crystal	symmetry	system	method	remark	result	expt.
Ba2InO4(100)	I4/mmm	10.5 Å thick layer	DFT (r2SCAN)	-	electron work function 4.71 eV	-
Ba2Mg2P2O	I4/mmm	-	hybrid DFT (HSE06)	-	V/N 22.3 Å³ per atom	-
monoclinic ZnAs2	-	-	PBEsol+U	-	calculated largest spacing between adjacent energy levels near the Fermi level 0.237 eV; calculated ε(lowest unoccupied) − ε(highest occupied) 0.237 eV	band gap = 1.05 eV (monoclinic, exciton optical spectroscopy)
Zr2Cu2GeSiAs2	P-4m2	As_Cu (q = 0) (site 2 of 2), cell size N_atoms = 32	DFT (PBEsol)	-	N(E) within ~0.4 eV of E_F 0.284 states/eV per atom	-
Hf2ZnC(11-20)	R-3m	6.5 Å thick layer	SG4	-	electron work function 3.21 eV	-
infinite-layer SrCuO2	-	N_O, substituted fraction x = 1/16	r2SCAN+rVV10	-	ΔE_sub 4.70 eV	-
Cs2Ga2As2O(110)	C2/m	7.6 Å thick layer	DFT (LDA)	-	CBM depth below vacuum 1.91 eV	-
Ta7W5	Cmmm	Ta_W (q = 0) (next to 8 Ta), in the tungsten-rich limit, using a cell of 24 atoms	mBEEF	doubtful: it includes the strain energy of another functional's geometry	E_f 0.29 eV	-
chalcopyrite ZnSiAs2	I-42d	-	BEEF-vdW	-	calculated largest spacing between adjacent energy levels near the Fermi level 1.197 eV; calculated ε(lowest unoccupied) − ε(highest occupied) 1.197 eV	band gap = 1.7 eV (chalcopyrite, 298 K)
matlockite-type BaFI	-	S_I, doped with 25% sulfur	DFT (r2SCAN)	-	calculated largest spacing between adjacent energy levels near the Fermi level 3.127 eV	-
ordered Mg0.5Zn0.5Te(010)	Pna21	13.3 Å thick layer	DFT (r2SCAN)	-	surface energy σ 0.30 J m⁻²	-
CdSnSb2	-	(110)-oriented slab, film thickness ~14 Å	hybrid DFT (HSE06)	-	CBM depth below vacuum 4.25 eV	-
SrTeO4	C2/c	(001) surface, 6.2 Å film	hybrid DFT (HSE06)	-	E_vac − E_VBM 7.32 eV	-
ordered Hg0.5Zn0.5S	R3m	Zn_Hg (q = 0), 28-atom supercell, elemental reference states	TM	doubtful: it includes the strain energy of another functional's geometry	E_f -1.35 eV	-
Hf5TaC4N2	P-3m1	V_Hf (q = 0) (site 3 of 3), 36-atom supercell, elemental reference states	r2SCAN+SOC	doubtful: it includes the strain energy of another functional's geometry	E_f 4.97 eV	-
BiAlO3	-	(001)-oriented slab, approximately 10 Å thick, indexed in the unit cell of the ordered structure	DFT (LDA)	-	E_vac − E_VBM 6.13 eV	-
La5AgIn4(101)	P4/mmm	10.9 Å thick layer	DFT (r2SCAN)	-	N(E) within ~0.2 eV of E_F 1.127 states/eV per atom	-
WRh3	P63/mmc	Sn substituting for W, 1 in 6	vdW-DF3-opt1	-	N(E) within ~0.4 eV of E_F 0.720 states/eV per atom	-
Rh2PdSi2(101)	P4/mbm	10.3 Å thick layer	DFT (r2SCAN)	-	surface energy σ 1.90 J m⁻²	-
Pd5Sn2(110)	Ibam	11.5 Å thick layer	r2SCAN+D3(BJ)-ATM	-	calculated E_g 0.00 eV	-
Pb3O4	Pbam	Bi_Pb (site 1 of 2), substituted fraction x = 1/12	rev-vdW-DF2	doubtful: it includes the strain energy of another functional's geometry	ΔE_sub 0.15 eV	-
Ba2Ca7Se3Te6	Cm	-	hybrid DFT (HSE06)	-	mass per unit volume 4.391 g/cm3; average nearest-neighbour interatomic distance 3.086 Å; lattice parameter along the a axis 7.837 Å; lattice parameter b 13.55 Å; c 11.10 Å; conventional unit-cell parameter β 90.31 degrees	-
MgGeF4	P1	-	hybrid DFT (HSE06)	-	calculated lowest direct band-gap energy E_dir 5.823 eV	-
ScVB4	P6/mmm	-	OFR2	doubtful: it includes the strain energy of another functional's geometry	E_f -0.85 eV per atom	-
TiMn2O6	P-31m	V_O (q = 0), cell size N_atoms = 27	DFT (r2SCAN)	not the ground state	avg. 1NN radial relaxation around the defect (+ outward, − inward) 0.135 Å; maximum host-atom displacement Δr_max 0.250 Å	-
Ba2TeH2	I4/mmm	(100) surface, 13.0 Å film	hybrid DFT (HSE06)	-	calculated E_g 1.01 eV	-
SnF3(001)	Fm-3m	8.7 Å thick layer	DFT (r2SCAN)	-	surface energy σ 0.04 J m⁻²	-
LaAgZn2	Fm-3m	-	DFT (PBEsol)	-	V/N 19.9 Å³ per atom	-
TiTa3Mo4	P4/mmm	-	DFT (r2SCAN)	-	lattice parameter along the a axis 4.534 Å; c 6.389 Å	-
SrO6Cl2	Fdd2	S_Cl, substituted fraction x = 1/8	hybrid DFT (HSE06)	-	calculated ε(lowest unoccupied) − ε(highest occupied) 3.175 eV; net spin magnetisation per cell 1 Bohr magnetons; maximum local spin moment 0.240 Bohr magnetons	-
La3ZnIn2(10-10)	P-3m1	9.4 Å thick layer	r2SCAN+SOC	doubtful: it includes the strain energy of another functional's geometry	surface energy σ 0.85 J m⁻²	-
Ti4VMo	Amm2	-	hybrid DFT (HSE06)	-	E_f 0.07 eV per atom	-